First-principles data

crystal & symmetry & system & experiment & method & calculated minimum vertical band gap [eV] \\
\hline
FrAsN$_{2}$ & Fd-3m, No. 227 & - & - & M08-SO & 4.004 \\
RbTlI2O6 & Pm & on the lattice of KRbI2O6 & - & HSE12s & 4.099 \\
HgPb$_{2}$Br$_{4}$ & C2/m, No. 12 & - & - & rev-vdW-DF2 & 1.527 \\
lithia & Pnma, No. 62 & - & - & DFT (r2SCAN) & 6.759 \\
potassium chloride & - & - & band gap = 8.5 eV & GW (G₀W₀@PBE) & 8.234 \\
Ba$_{2}$LiO$_{2}$Br & R-3m, No. 166 & at the lattice parameters of Sr$_{2}$LiO$_{2}$Br & - & DFT-PBEsol & 3.964 \\
GaB$_{4}$P$_{4}$Sb & I-4, No. 82 & - & - & LAK & 2.247 \\
B$_{3}$N$_{2}$As & I-4m2, No. 119 & - & - & DSH & 1.980 \\
HgZn$_{4}$Se$_{2}$Te$_{3}$ & R3m, No. 160 & - & - & hybrid DFT (HSE06) & 0.646 \\
Y$_{3}$AlGeO$_{8}$ & Cm, No. 8 & - & - & DFT (r2SCAN) & 3.512 \\
In$_{2}$Al$_{2}$N$_{3}$As & Cmm2, No. 35 & pressure: 3 GPa & - & HSE12 & 0.256 \\
MgZn$_{3}$S$_{2}$Se$_{2}$ & Amm2, No. 38 & - & - & DFT (r2SCAN) & 2.312 \\
Ba$_{2}$InBiO$_{6}$ & Fm-3m, No. 225 & - & - & hybrid DFT (HSE06) & 1.013 \\
AgZn2I5 & P1 & at 1.5 GPa & - & PBEsol+D3 & 2.260 \\
ScMoN$_{3}$ & Pmc2$_{1}$, No. 26 & - & - & r2SCANh & 2.375 \\
MgCdS$_{2}$ & R3m, No. 160 & ε_[0001] = +0.5%, uniaxial & - & hybrid DFT (HSE06) & 2.949 \\